crystal; symmetry; system; experiment; method; remark; result
PbGe2Br6; R-3m; point defect Pb_Ge^{×}, 36-atom cell; -; r2SCAN+rVV10; -; average outward relaxation of the first-neighbor shell around the defect 0.167 Å
Ca3STe2; P-3m1; neutral O interstitial, 24-atom cell; -; r2SCAN50; -; "theoretical largest spacing between adjacent energy levels near the Fermi level 4.023 eV; theoretical ε(lowest unoccupied) − ε(highest occupied) 4.023 eV"
Ta2MoSi2C5; P3m1; neutral Si vacancy (site 2 of 2), 40-atom cell; -; HSE06 hybrid DFT; -; electronic density of states near the Fermi level (within about 0.4 eV) 0.340 states/eV per atom
Au5Zn4Ge; P4/mmm; (101) surface, 9.4 Å film; -; HSE06 hybrid DFT; -; work function Φ 4.11 eV
SrInN; -; (100) film, about 10 Å thick (on the ordered crystal's own axes); -; r2SCAN meta-GGA; -; electronic density of states near the Fermi level (within about 0.2 eV) 0.242 states/eV per atom
calcium silicon nitride; I-42d; -; CaSiN2 (Pbca): optical gap = 4.5 eV (at an unstated temperature, by diffuse reflectance); DD-r2SCANH; -; "theoretical largest spacing between adjacent energy levels near the Fermi level 6.217 eV; theoretical ε(lowest unoccupied) − ε(highest occupied) 6.217 eV"
(110)-oriented HfNH surface; F-43m; 10.4 Å film; -; sX-LDA; -; E_vac − E_VBM 5.13 eV
Fe3Co3Pt2; Fmmm; -; -; N12; -; formation energy -0.07 eV per atom
(001)-oriented ScFe4Si2 surface; P42/mnm; 7.4 Å film; -; HISS; doubtful; work function Φ 4.43 eV
IrWO5; Amm2; neutral O vacancy (next to 1 Ir and 1 W), 28-atom cell; -; DFT (PBEsol); -; electronic density of states near the Fermi level (within about 0.4 eV) 0.314 states/eV per atom
Cd3Zn2S2Te3; Cm; point defect H_i^{×}, 30-atom cell, from the pure elements; -; WC; doubtful: it includes the strain energy of another functional's geometry; defect formation energy 0.90 eV
BaGaSnSb3; P21/m; neutral Sb vacancy (next to 3 Sn), 24-atom cell; -; r2SCAN meta-GGA; -; electronic density of states near the Fermi level (within about 0.4 eV) 0.262 states/eV per atom
BeCdHg6Se8; P-42m; -; -; HLE17; -; "theoretical largest spacing between adjacent energy levels near the Fermi level 0.432 eV; theoretical ε(lowest unoccupied) − ε(highest occupied) 0.432 eV"
FeB-type hafnium monosilicide; -; point defect V_Hf^{×}, 32-atom cell, Si-rich; -; DFT (PBEsol); -; defect formation energy 1.96 eV
InAl2PAs2; P3m1; point defect Si_Al (site 4 of 4), 1 in 16; -; optB88-vdW; doubtful: the moment doesn't fit the electron count, so bands are partly filled on this k-mesh; "total spin moment m_s of the cell 0.555 μB; largest atomic spin magnetic moment 0.070 μB"
YMnAlS4; Imma; Ga substituting for Al, 1 in 4; -; EV93; not the ground state; "total spin moment m_s of the cell 19.96 μB; largest atomic spin magnetic moment 4.366 μB"